Simulation summary

Within HISS, In2 Rh1 Y1 in Cmcm (remark: without LO-TO splitting) is found to have a maximum zone-center phonon frequency (no LO-TO splitting) of 182 cm⁻¹.

O4 Te1 Zn1 in P2/c (at a pressure of 8 GPa) was studied in HSE06 hybrid DFT (remark: without LO-TO splitting), where its maximum zone-center phonon frequency (no LO-TO splitting) equals 854 cm⁻¹.

Pt1 Rh2 Ru1 in I-4m2 (uniaxial [001] strain of +0.5%) was studied in PET-OMat-S (machine-learned potential) (remark: without LO-TO splitting), where its maximum zone-center phonon frequency (no LO-TO splitting) equals 201 cm⁻¹.

rhombohedral tungsten disulfide was studied in rVV10 (remark: without LO-TO splitting), where its maximum zone-center phonon frequency (no LO-TO splitting) equals 412 cm⁻¹. In the lab, WS2 (P63/mmc) shows a highest zone-centre phonon of 438.3 cm⁻¹ (powder, 300 K, infrared reflectance).